Calculated properties

| crystal | space group | case | method | remark | result | observed |
|---|---|---|---|---|---|---|
| Sc3Pd2Au | P4/mmm | on the lattice of Sc3Pd2Cu | r2SCAN meta-GGA | - | DOS within ~0.2 eV of EF 0.646 states/eV per atom | - |
| CaCo2O6 | P-31m, trigonal | uniaxial [11-20] strain of +2.25% | HSE12s | doubtful | calculated Eg 1.79 eV | - |
| Ba3O9Sc2Zr | P-3m1, trigonal | - | rMS-RPBEl | - | DOS within ~0.4 eV of EF 0.797 states/eV per atom | - |
| AlB4Zn | P6/mmm, hexagonal | fixed MgAlB4 cell | DFT (PBEsol) | - | DOS within ~0.2 eV of EF 0.143 states/eV per atom | - |
| Cu2HgSe3SnTe | Cm, monoclinic | - | HSE06 hybrid DFT | - | average electron effective mass 0.05 m_e | - |
| ordered In0.25Ga0.75P0.75Sb0.25 | R3m, rhombohedral | (0001) biaxial strain, ε = +0.5% | DFT-LDA | - | volume per atom 23.1 A^3/atom | - |
| Hf3MoSe5Te3 | P3m1, trigonal | - | rVV10 | - | min. optical phonon freq. at Γ (imag. as negative) 15.51 cm-1 | - |
| La6O2Sn3 | I4/mmm, tetragonal | - | TM | - | formation energy from the elements -1.61 eV/atom | - |
| O3RbTa | Pm-3m, cubic | - | DFT (PBEsol) | doubtful: two programs disagree under PBEsol | min. optical phonon freq. at Γ (imag. as negative) -74.56 cm-1 | - |
| ordered Cd0.25Hg0.25Zn0.5Se | P-42m, tetragonal | - | DFT (PBEsol) | - | incompressibility 58 GPa | - |
| La3CoSn | Pm-3m | - | r2SCAN meta-GGA | - | min. optical phonon freq. at Γ (imag. as negative) 60.21 cm-1 | - |
| B2MgRh2 | I4/mmm, tetragonal | fixed MgCo2B2 cell | r2SCAN meta-GGA | - | average distance from each atom to its closest neighbor 2.030 Å; ⟨dNN⟩ (Rh site, 4-fold coordination) 2.090 Å | - |
| Pb3SeSnTe3 | P4/mmm, tetragonal | - | DFT (PBEsol) | - | incompressibility 47 GPa | - |
| Al2AsB2P3 | P3m1, trigonal | sheared by +3% between the [0001] and [11-20] axes | r2SCAN meta-GGA | - | strain energy Es 2.307 meV/atom; shear component of the stress tensor 1.499 GPa | - |
| cubic AsB | - | uniaxial [001] strain of +3% | HSE06 hybrid DFT | without LO-TO splitting | highest Γ-point phonon frequency 704 cm-1 | unstrained AsB (zinc blende, F-43m): highest zone-centre phonon = 698 cm⁻¹ (single crystal, 294 K, Raman spectroscopy) |
| CaO2S | Aea2, orthorhombic | - | Hartree-Fock | doubtful: the cell and its end members may not have kept one structure | mixing energy relative to CaO3 and CaS3 in the Aea2 structure -555.1 meV/atom | - |